When Fe2CoPd (P4/mmm) (-1.5% biaxial strain in the (001) plane, other dimensions held) is calculated with PBE, the calculated E<sub>gap</sub> is 0.00 eV. We ran vdW-DF-C09 on MgZn2O3 (I-4m2) (+2.4% biaxial strain in the (001) plane) and found that its calculated E<sub>gap</sub> is 1.45 eV. Measurements on MgZn2O3 (alloy, P63mc) find a band gap of 3.99 eV (film, optical transmission). We ran PBEsol on one-dimensional long-period superstructure PdCu<sub>3</sub> (P4/mmm) (shear strain of +3.6% between the [001] and [100] directions) and found that its calculated E<sub>gap</sub> is 0.00 eV. As measured, unstrained PdCu3 (Fm-3m) has a band gap of 0 eV (a metal, no gap). When B2Te5 (I4/m) is calculated with SCAN, the calculated E<sub>gap</sub> is 0.93 eV. When CdPbSSe (Pmm2) (lattice parameters set to CdHgSSe values) is calculated with r²SCANh, the calculated E<sub>gap</sub> is 1.01 eV. We ran PBE on ordered Cd<sub>0.5</sub>Zn<sub>0.5</sub>Al<sub>2</sub>O<sub>4</sub> (F-43m) and found that its calculated E<sub>gap</sub> is 3.27 eV. We ran PBE0 on the lithium zinc titanium hydride Li<sub>2</sub>ZnTiH<sub>8</sub> (P-1) and found that its calculated E<sub>gap</sub> is 3.13 eV. We ran PBEsol on Cs4MnAs2Cl12 (R-3m) (+1.5% uniaxial strain along [1-100]) and found that its calculated E<sub>gap</sub> is 1.70 eV.